Compound	Space group	Theory	Modulus of rigidity (G) [GPa]	Young's modulus E [GPa]	experiment
NbVB3	Cmcm, #63	r2SCAN meta-GGA	232	550	-
CaZnOS	P63mc, #186	r2SCAN meta-GGA	38	98	-
Cd3Ga2Te6	C2, #5	r2SCAN meta-GGA	14.7	38	-
Mg2Au3Ga	P-3m1	r2SCAN meta-GGA	17	48	-
PtAu2	P-3m1, #164	r2SCAN meta-GGA	36	103	-
MnPd15Sn4	P4/mmm, #123	r2SCAN meta-GGA	54	147	-
CaYAlO4	I4mm, #107	r2SCAN meta-GGA	116	287	-
Ta3AlC2	P63/mmc	r2SCAN meta-GGA	170	412	-
perovskite TlCrO3	-	r2SCAN meta-GGA	90	234	-
Mn3Pd7	C2/m, #12	r2SCAN meta-GGA	58	156	-
NiAsO3	P-31m	r2SCAN+U	50	130	-
ZnInSbSe	R3m, #160	r2SCAN+rVV10	22	58	-
Sr2RhO4	I4/mmm, #139	r2SCAN meta-GGA	70	180	-
HfCoGe2	Pbam	r2SCAN meta-GGA	89	222	-
ScNiSn	Pnma, #62	r2SCAN meta-GGA	44	115	-
CeCrN2	Pnma, #62	DFT (PBEsol)	117	296	-
AgTiF6	P-1, #2	r2SCAN+U+rVV10	16	41	-
Li3Cu2O4	C2/m, #12	r2SCAN meta-GGA	42	105	-
Cd2Pb2As3P	C2	r2SCAN+rVV10	22	58	-
SrLa2Al2O7	Cmmm	r2SCAN+rVV10	109	274	SrLa2Al2O7 (I4/mmm): shear modulus = 100 GPa (polycrystal, 88.1% dense, ultrasonic)
cubic Sr2MgWO6	-	r2SCAN meta-GGA	93.4	231	-
MgF2	Pbcn, #60	r2SCAN meta-GGA	53	136	MgF2 (P42/mnm): shear modulus = 53.9 GPa, Young's modulus = 137 GPa
Y5S7	C2/m, #12	r2SCAN meta-GGA	40.9	105	-
Y4Co	Fdd2, #43	r2SCAN meta-GGA	17	45	-